{"formula": "CaMgSn", "sg": "F-43m", "xc": "r2SCANh", "energy of formation [eV/atom]": -0.57}
{"formula": "Rb₂Sn₂O₃", "sg": "R3̄m, no. 166", "xc": "DFT (r2SCAN)", "energy of formation [eV/atom]": -1.57}
{"formula": "Ba2CaCuFe2F14", "sg": "C2/c", "xc": "r2SCAN+U", "energy of formation [eV/atom]": -3.28}
{"formula": "LaWN₃ (lanthanum tungsten nitride)", "sg": "R3c, no. 161", "xc": "r2SCAN+rVV10", "energy of formation [eV/atom]": -1.29}
{"formula": "PaCCl", "sg": "P4/nmm", "xc": "r2SCAN+rVV10", "energy of formation [eV/atom]": -1.34}
{"formula": "HoAu3", "sg": "Pmma", "xc": "DFT (PBE)", "energy of formation [eV/atom]": -0.71}
{"formula": "Cu₂PtBr₆", "sg": "P3̄1m, no. 162", "xc": "r2SCAN+rVV10", "energy of formation [eV/atom]": -0.32}
{"formula": "Na₂Mn(SO₄)F₂", "sg": "C2/c, no. 15", "xc": "DFT (r2SCAN)", "energy of formation [eV/atom]": -2.22}
{"formula": "monoclinic nickel tungstate", "experiment": "formation enthalpy = -1.95 eV/atom (298 K, Kubaschewski's thermochemical tables)", "xc": "r2SCAN+U", "energy of formation [eV/atom]": -1.94}
{"formula": "Cs₃LuI₆", "sg": "C2, no. 5", "xc": "r2SCAN+rVV10", "energy of formation [eV/atom]": -1.64}
{"formula": "CsNaSe", "sg": "P213", "xc": "DFT (PBE)", "energy of formation [eV/atom]": -1.06}
{"formula": "Y(OH)F₂·H₂O", "sg": "Pnma, no. 62", "xc": "r2SCAN+rVV10", "energy of formation [eV/atom]": -2.53}